[DFT-PBE] HfZrO4 (I41/a): calculated electronic band gap = 4.35 eV
[PET-OMat-S (machine-learned potential)] orthorhombic HfTiNi2Sn2 (Pmn2_1), (110)-oriented surface, t_film = 7.6 Å: surface energy γ = 1.92 J/m2
[HSE06@PBE] antifluorite Li2Te (Fm-3m), (111) surface, 14.9 Å film: electron affinity (EA) = 1.54 eV
[MACE-MPA-0 (machine-learned potential)] monoclinic SiGeN2O (P2_1): mean atomic volume = 13.2 Å³ per atom
[DFT-PBEsol] Co4GeSi3 (R3): unit-cell edge length a = 6.271 angstrom, cell parameter along the c axis = 7.732 angstrom
[DFT-PBE] trigonal SnSi2Ge3 (P3m1), (11-20)-oriented surface, 8.1 Å thick hydrogen-passivated film: electron affinity (EA) = 3.35 eV
[DFT-PBEsol] rock-salt TaC (remark: doubtful: it includes the strain energy of another functional's geometry): heat of formation = -0.66 eV/atom [experimental value: formation enthalpy -144.7 kJ/mol, or -0.7499 eV/atom (298 K)]
[PET-OMAD-S (machine-learned potential)] orthorhombic ordered Hf0.5Ti0.5Si (Pmn2_1), (010)-oriented surface, t_film = 13.3 Å: surface energy γ = 2.55 J/m2
[HSE06@PBE] hexagonal GaP, (11-20)-oriented surface, t_film = 7.8 Å: calculated smallest valence-to-conduction band gap at the same k-point = 2.658 eV [experimental value: GaP (P63mc): band gap 2.19 eV (nanostructure, film, 10 K, photoluminescence excitation)]
[LAK] orthorhombic ZrN (Immm): density of electronic states g(E) within roughly 0.4 eV on either side of the Fermi level = 0.323 states/eV per atom
[PBE0@PBE] orthorhombic ordered Si0.5Ge0.5 (Ama2), (010)-oriented surface, 5.5 Å thick hydrogen-passivated film: calculated electronic band gap = 3.33 eV [experimental value: Si0.5Ge0.5 (alloy, amorphous): optical gap 1.43 eV (film, hydrogenated a-Si,Ge:H, about 50 at.% Ge, magnetron sputtered, Tauc plot)]
[DFT-r2SCAN] CuPt-ordered In0.5Ga0.5Sb: density of electronic states g(E) within roughly 0.4 eV on either side of the Fermi level = 0.021 states/eV per atom